First-principles data

Q: What does GGA-PBEsol give for ordered BaTe0.6S0.2Se0.2 [Cm] (remark: without LO-TO splitting)?
A: The top zone-centre optical mode is 165 cm-1.

Task: estimate the GFN1-xTB (tight binding) result for Ti2S [P63/mmc] (remark: without LO-TO splitting).
Answer: top zone-centre optical mode 315 cm-1

Q: What does GGA-PBEsol give for GaBP2 [P3m1] (+1% [1-100] uniaxial strain) (remark: without LO-TO splitting)?
A: The top zone-centre optical mode is 706 cm-1.

Q: What does PET-OMat-S (machine-learned potential) give for ordered Hf0.5Ti1.5SiC3 [P3m1] (remark: without LO-TO splitting)?
A: The top zone-centre optical mode is 760 cm-1.

Task: estimate the DFT-LDA result for CuAl [Pm-3m] (+0.8% equibiaxial strain in (001)) (remark: doubtful: the k-mesh, or the interpolation on it, may be too coarse; without LO-TO splitting).
Answer: top zone-centre optical mode 266 cm-1

Task: estimate the r2SCAN meta-GGA result for BeHg2Zn2S5 [R3m] (remark: without LO-TO splitting).
Answer: top zone-centre optical mode 612 cm-1

Task: estimate the PET-OMat-S (machine-learned potential) result for cubic Mn2RuSn [F-43m] (remark: without LO-TO splitting).
Answer: top zone-centre optical mode 221 cm-1

Task: estimate the PET-OMat-S (machine-learned potential) result for Ti2VC [P63/mmc] (remark: without LO-TO splitting).
Answer: top zone-centre optical mode 628 cm-1

Q: What does r2SCAN meta-GGA give for BaIn2AgZn [I4mm] (remark: without LO-TO splitting)?
A: The top zone-centre optical mode is 143 cm-1.

Q: What does r2SCAN meta-GGA give for LaRh2Zn3 [P6/mmm] (+1% uniaxial strain along [1-100]) (remark: without LO-TO splitting)?
A: The top zone-centre optical mode is 240 cm-1.

Task: estimate the HSE06 hybrid DFT result for NbRh3Ga2 [P4/mmm] (in the VRh3Ga2 lattice) (remark: without LO-TO splitting).
Answer: top zone-centre optical mode 271 cm-1

Q: What does PET-OMat-S (machine-learned potential) give for Na2YKI5Br [P1] (in the Na2YAgI5Br lattice) (remark: without LO-TO splitting)?
A: The top zone-centre optical mode is 180 cm-1.

Task: estimate the PET-OMAD-S (machine-learned potential) result for magnesium selenide [R3m] (remark: without LO-TO splitting).
Answer: top zone-centre optical mode 297 cm-1

Q: What does r2SCAN meta-GGA give for ordered In0.25Ga0.25Al0.5N [I-4] (+1.5% equibiaxial strain in (001)) (remark: without LO-TO splitting)?
A: The top zone-centre optical mode is 713 cm-1.

Task: estimate the vdW-DF3-opt1 result for germanium(IV) fluoride [I-43m] (2 GPa) (remark: without LO-TO splitting).
Answer: top zone-centre optical mode 728 cm-1

Task: estimate the Stillinger-Weber (force field) result for hexagonal cadmium telluride (+1% equibiaxial strain in (11-20)) (remark: without LO-TO splitting).
Answer: top zone-centre optical mode 168 cm-1
Experimentally, unstrained CdTe (F-43m) has a highest zone-centre phonon of 141 cm⁻¹ (Raman scattering).

Task: estimate the PET-OMat-S+D3(BJ) (machine-learned potential) result for ordered Ba0.5Ca0.5As [P-6m2] (+2% [1-100] uniaxial strain) (remark: without LO-TO splitting).
Answer: top zone-centre optical mode 209 cm-1

Q: What does BEEF-vdW give for strontium hexafluorogermanate [Fm-3m] (remark: without LO-TO splitting)?
A: The top zone-centre optical mode is 612 cm-1.

Task: estimate the PET-MAD-S 1.6 (machine-learned potential) result for Li4OBr2 [I4/mmm] (+1.5% [110] uniaxial strain) (remark: without LO-TO splitting).
Answer: top zone-centre optical mode 538 cm-1

Task: estimate the GGA-PBEsol result for MoPt4 [I4/m] (remark: without LO-TO splitting).
Answer: top zone-centre optical mode 177 cm-1

Q: What does GGA-PBEsol give for lithium indium sulfide [R-3m] (remark: without LO-TO splitting)?
A: The top zone-centre optical mode is 309 cm-1.
Experimentally, LiInS2 (Pna21) has a highest zone-centre phonon of 400.4 cm⁻¹ (single crystal, polarized infrared reflectivity fit).

Q: What does HSE06+D3 give for SiHF3 [Cmc21] (at 6 GPa) (remark: without LO-TO splitting)?
A: The top zone-centre optical mode is 2469 cm-1.

Task: estimate the PET-OMAD-S (machine-learned potential) result for RbSr3ZnPAs2 [Pmm2] (remark: without LO-TO splitting).
Answer: top zone-centre optical mode 240 cm-1

Q: What does DFT-LDA give for CdSnS2 [P63mc] (remark: without LO-TO splitting)?
A: The top zone-centre optical mode is 344 cm-1.